Computed values

crystal & space group & system & functional & V/N [Å³/atom] & experiment \\
\hline
Y3RuPb3Ge2 & P-62m & - & r2SCAN meta-GGA & 23.8 & - \\
orthorhombic Mn$_5$Ru & #38 & - & r2SCAN meta-GGA & 11.0 & - \\
ZrTiFe7 & Cm & - & MACE-MPA-0 (machine-learned potential) & 13.3 & - \\
orthorhombic C$_6$H$_4$IN$_3$ & #43 & - & r2SCAN+D3(BJ) & 13.1 & - \\
orthorhombic Mn$_2$FeCo & #38 & - & DFT (PBEsol) & 10.1 & - \\
hexagonal V$_4$ZnAlC$_2$ & #187 & +1% [1-100] uniaxial strain & CHGNet 0.3.0 (machine-learned potential) & 12.1 & - \\
rhombohedral ZrTiV$_3$Fe & #160 & - & PET-OMat-S (machine-learned potential) & 15.1 & - \\
orthorhombic MgGa$_2$SiAs$_4$ & #42 & - & SG4 & 22.9 & - \\
In5GaAs2Sb4 & Cm & +0.5% biaxial strain in the (010) plane & optPBE-vdW & 33.7 & - \\
tetragonal Zr$_2$TiCu$_3$ & #123 & - & EAM (force field) & 15.6 & - \\
wurtzite CdTe & #186 & - & PET-OMat-S+D3(BJ) (machine-learned potential) & 34.7 & CdTe (F-43m): volume = 34.01 Å³/atom (diffraction) \\
triclinic CF$_5$NS$_2$ & #2 & pressure: 6 GPa & r2SCAN+D3(BJ) & 11.5 & CF5NS2 (P-1) at ambient pressure: volume = 15.72 Å³/atom (diffraction) \\
monoclinic Ga$_4$TeS$_3$ & #12 & ordered P1 structure with 44% unlike-atom pairs & SevenNet-0+D3(BJ) (machine-learned potential) & 23.3 & - \\
tetragonal GeMg$_4$O$_5$ & #139 & - & DFT (PBEsol) & 10.3 & - \\
Nb4Si3 & I4/mmm & - & PET-OMat-S (machine-learned potential) & 16.3 & - \\
triclinic Na$_8$Mo$_2$N$_4$SO$_3$ & #1 & pressure: 5 GPa & MACE-MPA-0 (machine-learned potential) & 15.2 & - \\
trigonal Ga$_7$AlTe$_3$Se$_5$ & #156 & +1.5% (0001) biaxial strain & r2SCAN+D3(BJ) & 27.3 & - \\
tetragonal Sr$_2$IrPtSi$_2$ & #115 & - & r2SCAN meta-GGA & 24.6 & - \\
orthorhombic Y$_4$PtAl$_3$ & #25 & -4.5% (010) biaxial strain & r2SCAN meta-GGA & 22.9 & - \\
cubic V$_6$PdPt & #200 & - & revTPSS & 13.5 & - \\
orthorhombic Mg$_2$ZnAs$_2$ & #72 & -3% [001] uniaxial strain & r2SCAN meta-GGA & 19.6 & - \\
tetragonal LaIr$_2$In$_2$ & #139 & - & DFT (PBEsol) & 21.6 & - \\
Bi4Te3S3 & Cm & - & r2SCAN+D3(BJ) & 31.1 & - \\
HgCd2SSe2 & Imm2 & - & TPSS & 28.9 & - \\